Compound & Space group & System & Method & Remark & Result & measured \\
\hline
Ag₄In₉Y₁₁ & Cmmm & (150) face & r2SCAN & - & specific surface energy 1.2 J m-2 & - \\
MgGeP2 & I-42d & - & r²SCAN+rVV10 & - & atomic volume 22 Å3/atom & - \\
perovskite KO₃Ta & - & - & r²SCAN with independent particles and HSE06's gap, at long wavelengths & - & zero-frequency birefringence at the independent-particle level 0.000; long-wavelength refractive index (IPA) 2.11 & refractive index = 2.14 (single crystal, long-wavelength electronic limit n_inf, extrapolated) \\
BeSnSb2 & I-42d & - & r²SCAN+rVV10, harmonic & - & 1D u_rms(Sn) at 298 K (r2SCAN+rVV10) 0.101 angstrom & - \\
Fe₈Pt & I4/mmm & - & phonons alone in PBEsol, with the spins held in order, at 300 K & - & electron mean free path due to electron-phonon scattering at 300 K 12.6 nm; phonon-limited electrical resistivity at 300 K 9.11 μΩ cm & - \\
ordered Ge₀.₁₂₅Si₀.₈₇₅ & I4̄3m & - & MPB, on r²SCAN with the gap of HSE06 & the shortest wavelength that was tried & shortest anomalous-dispersion wavelength λ_min of a waveguide 1234 nm & - \\
Cl₆NbRb & C2/c & - & r²SCAN+rVV10 & - & atomic volume 27 Å3/atom & - \\
GaAl3N4 & Pm & - & PBEsol, with the gap widened to HSE06's & - & electronic part of the relative permittivity after widening the bandgap to that of HSE06 4.3; static dielectric constant ε_0 with a scissor correction to the HSE06 gap 8.4 & - \\
GdKS₂ & R3̄m & - & r2SCAN & - & formation energy -2.1 eV per atom & - \\
BrSbSr₂ & R3̄m & temperature: 900, bands: hse06, carriers: holes, doping: 19 & strained cells' levels (r²SCAN, without spin-orbit coupling) & - & valence-band deformation potential 1.9 eV & - \\
Ba₄O₉Ta₂ & P321 & (101̄0) face & r2SCAN & - & specific surface energy 1.0 J m-2 & - \\
MgP₂Zn₂ & P3̄m1 & - & r²SCAN+rVV10 & - & formation energy -0.5 eV per atom & - \\
CoO₆TeZn₂ & C2/c & - & r²SCAN+U & - & magnetization M 0.0 μB/atom & - \\
Fe2O2(TeO3) & P21/c & (11-1) surface & r²SCAN+U & - & specific surface energy 0.8 J m-2 & - \\
O₆P₂Sr & P2₁/c & - & r²SCAN0, of the electrons alone, at long wavelengths & - & birefringence 0.019; refraction index 1.542 & O6P2Sr (amorphous): refractive index = 1.5614 (at 546 nm, metaphosphate glass) \\
LiCu4FeO8 & F-43m & - & HSE06 & - & HSE06 maximum zone-center phonon frequency without the non-analytical term correction 690 cm-1; HSE06 integrated intensity of the strongest infrared band 4845 km/mol per formula unit; volume-normalized sum of all IR mode intensities calculated with HSE06 60.72 km/mol per Å³; fraction of the total IR intensity in the strongest line (HSE06) 58 %; strongest IR-active phonon frequency from the HSE06 hybrid functional 428 cm-1 & - \\
β′-AgZn & Pm-3m & - & r2SCAN & - & magnetization M 0.0 μB/atom & - \\
Cd₂MnTe₃ & Imm2 & - & r2SCAN & - & maximum local moment m_max 4.38 μB; magnetization 0.00 T; min(E_non-FM) − E_FM -27 meV per magnetic atom & - \\
C₄Ti₃V & Cmmm & (201) face & r2SCAN & - & specific surface energy 1.6 J m-2 & - \\
NbO & Pm3̄m & - & a learned potential, at 300 K with vibrations, on a structure that the potential relaxed and DFT didn't & - & volume at 300 K from a machine-learned potential including vibrational effects 12.39 Å3/atom & volume = 12.44 Å³/atom (diffraction) \\
CaAlTaO5 & C2/c & - & HSE06 & - & magnetization M 0.0 μB/atom & - \\
AsBi₂Se & R3̄m & - & r²SCAN+rVV10 & - & atomic volume 27 Å3/atom & - \\
Sr3Cu2Si3 & Amm2 & - & r2SCAN & - & formation energy -0.3 eV per atom & - \\
In2SiS3 & P-1 & - & MPB, on r²SCAN+rVV10 with the gap of HSE06 & - & shortest anomalous-dispersion wavelength λ_min of a waveguide 892 nm & - \\
BiLa₃O₆ & Ibca & - & r²SCAN with the gap of HSE06, with independent particles & - & max. principal RI (λ = 532 nm) 2.18 & - \\
O₆Sc₃Y & Ia3̄ & - & HSE06 & - & calculated smallest direct gap 5.48 eV; calculated band gap including spin-orbit coupling 5.43 eV; ρ 4.22 g/cm³; E_hull (compound itself excluded from the hull) 33 meV/atom & - \\
Bi4Te3S3 & R3m & - & strained cells' stresses (r²SCAN+rVV10) & - & longitudinal modulus M passed to AMSET 58 GPa & - \\
O₃Sb₂ & P2₁2₁2₁ & - & r²SCAN with independent particles and HSE06's gap, at 589 nm & - & birefringence at 589 nm (if below the direct band gap) 0.049; index of refraction at λ = 589 nm (if hν is below the direct bandgap) 2.38 & - \\
O₈RbV₃ & P2₁/m & - & r²SCAN+rVV10 & - & formation energy -2.6 eV per atom & - \\
TaNi2Rh & I4/mmm & - & r²SCAN+rVV10 & - & atomic volume 13 Å3/atom & - \\
Cr₂Li₂O₁₂P₃ & P1̄ & - & r²SCAN+rVV10 & the magnetic order is undecided & magnetization M 0.3 μB/atom & - \\
CuFSeSr & P4/nmm & - & r2SCAN & - & rigidity modulus 29 GPa; Young's modulus 75 GPa & - \\